First-principles data

Calculations on Al5P4As in Imm2 (-2% uniaxial strain along [100]) with HSE06@PBE yield a calculated direct gap E_g,dir of 1.992 eV. Calculations on GeSiO4 in C2/m (at 1.5 GPa) with HSE06@PBE yield a calculated direct gap E_g,dir of 5.031 eV. With HSE06@PBE, we obtain for Ga8SeS7 in P3m1, #156 a calculated direct gap E_g,dir of 2.367 eV. Calculations on YAl3B2N6 in Cm, #8 with PBE0@PBE yield a calculated direct gap E_g,dir of 3.025 eV. With r²SCAN, we obtain for YScIn4N6 in Cm, #8 a calculated direct gap E_g,dir of 1.833 eV. Calculations on K2PdCl4 in P4/mmm, #123 (biaxial ε_∥ = -0.75%, (001) plane) with HSE06@PBE yield a calculated direct gap E_g,dir of 3.104 eV. In experiments on unstrained K2PdCl4 (P4/mmm), the optical gap is 1.83 eV (single crystal, 8 K, optical absorption). With GGA-PBEsol, we obtain for Ru4GeSi3 in R3, #146 a calculated direct gap E_g,dir of 0.292 eV. Calculations on α-LiAlO2 in R-3m, #166 (biaxial ε_∥ = -1%, (0001) plane) with HSE06@PBE yield a calculated direct gap E_g,dir of 8.307 eV. Calculations on Na4TiP2O9 in Cmme (+6.75% shear strain between [010] and [100]) with PBE0+D3(BJ)-ATM (remark: doubtful: the step to a band edge, which was taken from another method's bands, may not hold here) yield a calculated direct gap E_g,dir of 5.364 eV. Calculations on B2NAs in P-4m2, #115 with HSE yield a calculated direct gap E_g,dir of 0.930 eV. Calculations on PbSi7C8 in P3m1, #156 with HSE yield a calculated direct gap E_g,dir of 1.653 eV. Calculations on LaAlO3 in P3m1, #156 with GGA-PBE yield a calculated direct gap E_g,dir of 2.820 eV. As measured, LaAlO3 (R-3c) has a band gap of 5.6 eV (single crystal, optical measurement). Calculations on beta-Ge3N4 in P63/m with GGA-PBE yield a calculated direct gap E_g,dir of 2.219 eV. Calculations on GaAl2F9 in P4/mmm, #123 (-1.5% axial strain in the [110] direction) with PBE0@PBE yield a calculated direct gap E_g,dir of 8.985 eV. With rVV10, we obtain for Ga3Nb3N8 in Pm (+2% biaxial strain in the (100) plane) a calculated direct gap E_g,dir of 2.029 eV. Calculations on AlTaO4 in Pc (on the lattice of ScTaO4) with r2SCAN+rVV10 yield a calculated direct gap E_g,dir of 3.363 eV. Calculations on LiGaO2 in P4/mmm, #123 with DFT-LDA yield a calculated direct gap E_g,dir of 1.591 eV. In experiments on LiGaO2 (orthorhombic, Pna21), the band gap is 5.6 eV. With PBE+D3(BJ), we obtain for HfPtS4 in P2/m, #10 (ε_biax = +2% in the (100) plane, all other strains zero) a calculated direct gap E_g,dir of 0.951 eV. Calculations on GaAlAs2 in P-4m2, #115 with HSEsol yield a calculated direct gap E_g,dir of 1.920 eV. Calculations on Zr4Se5S3 in Cm, #8 with rev-vdW-DF2 yield a calculated direct gap E_g,dir of 0.226 eV. Calculations on stishovite (SiO2) in P4_2/mnm, #136 with PBE0@PBE yield a calculated direct gap E_g,dir of 7.900 eV. In experiments on it, the optical gap is 8.75 eV (single crystal, 290 K, optical absorption threshold). Calculations on InNbC2 in P6_3mc, #186 with GGA-PBE yield a calculated direct gap E_g,dir of 1.283 eV. With r²SCAN, we obtain for cubic BAs in F-43m a calculated direct gap E_g,dir of 3.439 eV. Experimentally, it has a smallest direct gap of 4.12 eV (zinc blende, 300 K, spectroscopic ellipsometry). With GGA-PBE, we obtain for Na2TaNbO6 in R3, #146 a calculated direct gap E_g,dir of 2.772 eV. With B3LYP, we obtain for In5P4As in R3m, #160 a calculated direct gap E_g,dir of 1.008 eV. With PBE0@PBE, we obtain for a nanosheet of Ga3Te2Se (biaxially strained in plane by +3%) a calculated direct gap E_g,dir of 2.476 eV. With HSE06@PBE, we obtain for MgSiAs2 in Pna21 a calculated direct gap E_g,dir of 2.266 eV. Measurements on MgSiAs2 (I-42d) find an optical gap of 1.83 eV (at an unstated temperature). With HSE06@PBE, we obtain for HgZnSn2O6 in R3 (-1.2% biaxial strain in the (0001) plane) a calculated direct gap E_g,dir of 2.135 eV. With HSE, we obtain for Sc2InN3 in P-3m1, #164 (applied [0001]–[1-100] shear of +3.6%) a calculated direct gap E_g,dir of 2.188 eV. With HSE06@PBE, we obtain for Al4MgZnO8 in F-43m, #216 a calculated direct gap E_g,dir of 6.139 eV. With GGA-PBEsol, we obtain for cubic BaTiO3 (+1% axial strain in the [110] direction) a calculated direct gap E_g,dir of 1.832 eV. Measurements on unstrained BaTiO3 (Pm-3m) find a band gap of 3.41 eV (thermal gap from high-temperature equilibrium conductivity (above 600 C), conductivity minimum vs PO2). With GGA-PBE, we obtain for Na2H2OTe in Pm, #6 (-3% axial strain in the [010] direction) a calculated direct gap E_g,dir of 1.432 eV.